First-principles data

## cubic perovskite YAlO3, external pressure of 10 GPa
HSE06@PBE results
computed band gap: 4.73 eV

## zinc-blende BP, under biaxial strain of +3% in the (001) plane
MACE-MPA-0 (machine-learned potential) results
energy relative to the unstrained cell: 12.78 meV/atom
mean in-plane stress, positive in tension: 5.922 GPa

## MgCuFeF6 in P321
PBE+U results
largest spin moment on one atom: 4.330 μB

## Co2 Fe3 in Fmmm, under biaxial strain of -1% in the (100) plane
PBEsol results
longest distance from Fe to its first shell of neighbours: 2.431 Å
strain normal to the (100) plane: 1.323 %

## S1 Te1 W1 in Pm, ε_biax = +2% in the (001) plane, all other strains zero
LDA results
computed smallest direct gap: 0.488 eV

## ordered MoS1.5Se0.5 in P3m1
HSE06@PBE results
computed band gap: 1.16 eV
experiment: MoS1.5Se0.5 (alloy, P63/mmc): optical gap = 1.79 eV (1 layer, photoluminescence)

## WMo3S8 in Imm2, -1.2% biaxial strain in the (010) plane
PBE+D3(BJ) results
longest distance from S to its first shell of neighbours: 2.398 Å
strain normal to the (010) plane: 0.408 %

## As1 In4 P1 Sb2 in P3m1
PBEsol results
bulk modulus: 49 GPa

## ordered Mg0.25Zn0.75O in Pm
PBE results
mean electron effective mass: 0.21 electron masses

## Bi1 Cl3, two-dimensional (2D) nanosheet, uniaxial strain εyy = +1.6%, y in-plane and ⊥ shortest lattice vector
HSE06 results
electron affinity: 4.26 eV

## Cr1 Cu1 S4 W1 in P2/m
MACE-MPA-0 (machine-learned potential) results
remark: without LO-TO splitting
highest zone-center phonon frequency: 414 cm⁻¹

## bct Sn in I4/mmm
r2SCAN results
volume: 26.9 Å³ per atom
experiment: volume = 29.51 Å³/atom (diffraction)